DFT results

When TiAu4 intermetallic (space group No. 87) (+1.5% [100] uniaxial strain, lateral dimensions fixed) is calculated with PBEsol, the calculated bandgap is 0.00 eV.
When MgGaSiN3 (space group Cc) (-1% biaxial strain in the (001) plane) is calculated with HSE06, the calculated min. direct gap is 5.276 eV, the total energy per atom referenced to zero strain is 2.973 meV atom⁻¹ and the average in-plane stress (tensile positive) is -4.426 GPa.
We ran PET-OMat-S (machine-learned potential) on C2P2Ti3V (space group No. 187) (P-6m2 ordering, 15% unlike pairs) and found that its ΔE_f is -0.96 eV/atom.
When TaNb2BiO10 (space group Cm) (at 8 GPa) is calculated with r²SCAN0, the calculated min. direct gap is 3.888 eV.
We ran PBEsol on As6Ca4Cu8GeSi (space group No. 121) and found that its calculated bandgap is 0.00 eV.
We ran MACE-MPA-0 (machine-learned potential) on RuCrCoGa (space group F-43m) and found that its lowest ω_opt(Γ) (< 0 if imaginary) is 163.2 cm^-1.
When Ti3Ir intermetallic (space group No. 225) is calculated with PBEsol (remark: not the ground state), the lowest ω_opt(Γ) (< 0 if imaginary) is 176.5 cm^-1.
When Nb2VMn3 intermetallic (space group No. 194) (120-degree spin ordering) is calculated with PBEsol, the V/N is 13.2 Å^3/atom.
When Co2AlSn2 intermetallic (space group No. 164) (+2% biaxial strain parallel to (10-10)) is calculated with PET-OMAD-S (machine-learned potential), the V/N is 16.1 Å^3/atom.
When the beryllium lead sulfide BePb3S4 (space group No. 121) is calculated with AM05, the reciprocal of the direction-averaged inverse hole effective mass is 0.478 m0.
When the potassium silver gold telluride K2AgAuTe2 (space group No. 12) is calculated with r²SCAN+D3(BJ), the ΔE_f is -0.69 eV/atom.
When Ca3GeO5 (space group No. 215) is calculated with HSEsol, the calculated min. direct gap is 4.032 eV.
When La3RuSn (space group Pm-3m) is calculated with optPBE-vdW, the density of states within about 0.2 eV of the Fermi energy is 0.599 states/eV per atom, the Voigt–Reuss–Hill shear modulus is 25.34 GPa, the Young's modulus (Voigt–Reuss–Hill average) is 65.40 GPa, the elastic constant C11 is 92.89 GPa, the elastic constant C12 is 31.63 GPa and the elastic constant C44 is 22.32 GPa.
Experiment gives unstrained F2Mg (P42/mnm) a band gap of 12.4 eV (reflectance). We ran DD-r²SCANH on rutile F2Mg (space group No. 136) (+3% biaxial strain parallel to (110)) and found that its calculated bandgap is 13.29 eV.
In experiments on Al2Te3 (defect wurtzite), the density is 4.5 g/cm³. We ran PBEsol on the aluminum telluride Al2Te3 (space group No. 109) and found that its crystal density is 4.188 g/cm3, its average nearest-neighbor distance ⟨d_NN⟩ is 2.606 angstrom, its a-axis lattice constant is 7.671 angstrom, its length of lattice vector c is 11.77 angstrom and its average distance from the Al site to its 4 nearest neighbors is 2.641 angstrom.
We ran GAM on Ga4InP4Sb (space group No. 8) (constrained to the InGa4As4Sb lattice) and found that its calculated min. direct gap is 0.376 eV.